Calculated properties

1. CoLa₈Ni₂ (Pbcm): DFT (r2SCAN) net moment 0.07 μB per atom
2. RbScTe₂ (R-3m): r²SCAN+rVV10 net moment 0.00 μB per atom
3. Cd₂P₂Ra (P-3m1): r²SCAN+rVV10 net moment 0.00 μB per atom
4. Ca(OH)Cl (calcium hydroxide chloride) (P6₃mc): DFT (r2SCAN) net moment 0.00 μB per atom
5. B₂C₃Th₃ (Cmmm): r²SCAN+rVV10 net moment 0.00 μB per atom
6. Bi₂HgSn (P4/mmm): r²SCAN+rVV10 net moment 0.00 μB per atom
7. AlCOY (R-3m): DFT (r2SCAN) net moment 0.00 μB per atom
8. GaH₅Na₂ (C2/c): r²SCAN+rVV10 net moment 0.00 μB per atom
9. Fe₆Sn₆Zr (P6/mmm): DFT (r2SCAN) net moment 0.00 μB per atom
10. Ce₂PbRu₂ (Cmmm): DFT (r2SCAN) net moment 0.00 μB per atom
11. GeZr₂ (I4/mcm): DFT (r2SCAN) net moment 0.00 μB per atom
12. AgCdGaTe₃ (I-42d): r²SCAN+rVV10 net moment 0.00 μB per atom
13. B₆Cr₂Y (Immm): DFT (r2SCAN) net moment 0.00 μB per atom
14. Fe₃GaLi₄O₈ (P-4m2): r²SCAN+U net moment 0.00 μB per atom
15. SbSnTi₄ (I4mm): DFT (r2SCAN) net moment 0.00 μB per atom
16. Cl₂Cu₃H₆NiO₆ (R-3m): r²SCAN+U+rVV10 net moment 0.00 μB per atom
17. RhRu (P-6m2): DFT (r2SCAN) net moment 0.00 μB per atom
18. delafossite copper(I) ferrite (R-3m): r²SCAN+U net moment 0.00 μB per atom [experiment: saturation moment per atom 1.25 μB (delafossite, rhombohedral, powder, in a saturating field, 8 K, pulsed-field magnetization)]
19. MoN₆Ti₅ (C2/m): DFT (r2SCAN) net moment 0.00 μB per atom
20. AlFe₁₄W (P4/mmm): DFT (r2SCAN) net moment 2.13 μB per atom
21. Cu₄InY (F-43m): DFT (r2SCAN) net moment 0.00 μB per atom
22. AgAlZn₂ (R-3m): DFT (r2SCAN) net moment 0.00 μB per atom
23. CuFeO3 (P212121): r²SCAN+U+rVV10 net moment 0.00 μB per atom
24. AlNaTe₂ (I4/mcm): r²SCAN+rVV10 net moment 0.00 μB per atom